Simulation summary

With PBEsol, we obtain for the point defect As$_{N}$ (next to 1 Ga and 3 In) in hexagonal indium gallium nitride (InGa$_2$N$_3$) (P6$_3$mc) (1 in 18) a lattice constant a of 3.328 Å, a lattice constant c of 16.50 Å, a mean distance from the doped site to its 4 nearest neighbours of 2.403 Å and a change in volume per atom of 3.944 %.

With PET-MAD-S 1.6 (machine-learned potential), we obtain for orthorhombic tungsten molybdenum nitride (W$_2$MoN$_3$) (Pmn2$_1$) a shear modulus (Hill average) of 121.8 GPa and a Young's modulus (Hill average) of 324.4 GPa.

Calculations on c-silicon with PBE yield a calculated smallest direct gap of 2.564 eV. In experiments on it, the smallest direct gap is 3.4 eV (diamond, approximate).

With r²SCAN, we obtain for Sc8Te (P-62m) a density of states within about 0.4 eV of the Fermi level of 1.033 states/eV per atom.

With PBE, we obtain for the neutral point defect In$_{i}$ in rhombohedral indium aluminum telluride (InAlTe$_2$) (R-3m) (28-atom cell) a largest shift of a host atom of 0.496 Å.

With PBE, we obtain for InGa3Sb4 (Pmm2) an energy of formation of -0.1 eV/atom.

Calculations on the (001) facet of monoclinic hafnium titanate (HfTiO$_4$) (P2/c) (10.2 Å film) with r²SCAN yield an electron affinity of 3.9 eV.

With r²SCAN, we obtain for hexagonal Fe$_2$Se$_3$O$_9$ (P6$_3$/m) (remark: not the ground state) a lattice constant a of 7.902 Å and a lattice constant c of 7.345 Å. When it is measured, a = 7.872, c = 7.326 Å (single crystal, single-crystal X-ray diffraction).

Calculations on orthorhombic tin platinum sulfide (SnPtS$_4$) (Imma) with LDA yield a mean electron mass of 0.42 m_e.

Calculations on body-centered cubic gold with PBE yield a volume of 18 Å³/atom. Experiment gives Au (Fm-3m) a volume of 16.88 Å³/atom (293 K, diffraction).

With PBEsol, we obtain for the neutral point defect v$_{In}$ (site 1 of 4) in trigonal indium gallium nitride (In$_2$GaN$_3$) (P3m1) (36-atom cell) (remark: doubtful: the moment doesn't fit the electron count, so bands are partly filled on this k-mesh) a net spin moment of the cell of 2.76 μB and a largest spin moment on one atom of 0.462 μB.

With PBEsol, we obtain for cubic Laves phase CaRh$_2$ a density of states within about 0.4 eV of the Fermi level of 1.074 states/eV per atom.

Calculations on a (001) slab of magnesium zinc oxide (MgZnO$_2$) (about 11 Å thick, with Hg for the outermost Zn) with PBE yield a work function of 3.5 eV.

Calculations on monoclinic magnesium zinc oxide (Mg$_3$Zn$_5$O$_8$) (Cm) with r²SCAN yield a lattice constant a of 10.32 Å, a lattice constant b of 6.503 Å and a lattice constant c of 5.631 Å.

With LDA, we obtain for hexagonal manganese(II) telluride (MnTe) (P6$_3$/mmc) (remark: not the ground state) a net moment of 1.7 μB/atom.

With PBE, we obtain for the neutral point defect v$_{Al}$ (site 1 of 2) in trigonal indium gallium aluminum nitride (InGa$_3$Al$_2$N$_6$) (P3m1) (36-atom cell) (remark: doubtful: the moment doesn't fit the electron count, so bands are partly filled on this k-mesh) a net spin moment of the cell of 2.75 μB and a largest spin moment on one atom of 0.432 μB.

Calculations on the (100) facet of orthorhombic GaAl$_2$P$_2$N (Imm2) (5.4 Å film) with LDA (remark: doubtful: it includes the strain energy of another functional's geometry) yield a surface energy of 1.3 J/m2.

With MACE-MPA-0 (machine-learned potential), we obtain for Y2CSe (R-3m) a bulk modulus of 101 GPa.

Calculations on the (100) facet of monoclinic tungsten molybdenum silicide (W$_2$MoSi$_6$) (C2/m) (15.6 Å film) with WC yield a work function of 4.5 eV.

Calculations on orthorhombic Fe-W-Ni compound FeW$_7$Ni$_2$ (Amm2) with PBEsol yield a density of 17.01 g/cm³, a mean distance to the nearest neighbour of 2.584 Å, a lattice constant a of 3.203 Å, a lattice constant b of 4.253 Å, a lattice constant c of 20.93 Å and a mean distance from Fe to its 8 nearest neighbours of 2.665 Å.

Calculations on monoclinic Ni$_2$GeSi (P2$_1$/m) with PET-OMat-S (machine-learned potential) yield a shear modulus (Hill average) of 55.49 GPa, a Young's modulus (Hill average) of 147.7 GPa, a Poisson's ratio (Hill average) of 0.331, a longitudinal speed of sound in a polycrystal of 5.594 km/s, a transverse speed of sound in a polycrystal of 2.811 km/s and an elastic Debye temperature of 400.3 K.

Calculations on a (100) film of NaHS (about 11 Å thick (on the ordered crystal's own axes), with Li for the outermost Na) with HSE06@PBE yield an electron affinity of 2.3 eV.

Calculations on a sheet of As2S3 with PBE yield an electron affinity of 3.7 eV.

Calculations on a two-dimensional crystal of trigonal mercury tin selenide (HgSnSe$_3$) (P3m1) (1 layer) with PBE+D3(BJ) yield a density of states within about 0.2 eV of the Fermi level of 0.366 states/eV per atom.

Calculations on the (100) facet of orthorhombic barium cadmium arsenide (Ba$_2$CdAs$_2$) (Cmc2$_1$) (9.1 Å film) with HSE06@PBE yield an electron affinity of 2.7 eV.

Calculations on the neutral point defect Bi$_{Pt}$ in maslovite (PtBiTe) (24-atom cell) with PBEsol yield a density of states within about 0.4 eV of the Fermi level of 0.398 states/eV per atom.

With PET-OMat-S (machine-learned potential), we obtain for monoclinic Mg-Pt-Al compound MgPt$_2$Al (P2$_1$) an energy of formation of -0.9 eV/atom.

With r²SCAN, we obtain for the (0001) facet of hexagonal PrH$_3$O$_3$ (3.7 Å film) a largest spin moment on one atom of 1.860 μB.

With PBE+D3(BJ), we obtain for W3ZrS8 (P-6m2) a density of states within about 0.4 eV of the Fermi level of 0.126 states/eV per atom.

With PBEsol+D3(BJ), we obtain for the (11-20) facet of trigonal gallium aluminum indium phosphide (GaAlInP$_3$) (P3m1) (7.9 Å film) (remark: doubtful: it includes the strain energy of another functional's geometry) a surface energy of 1.0 J/m2.

Calculations on Ni2Ga3 (P-3m1) with PBEsol (remark: doubtful: it includes the strain energy of another functional's geometry) yield an energy of formation of -0.5 eV/atom.

Calculations on I substituting for Te in MgZn3S3Te (P3m1) (1 in 4) with MACE-MPA-0 (machine-learned potential) yield a substitution energy of -0.1 eV.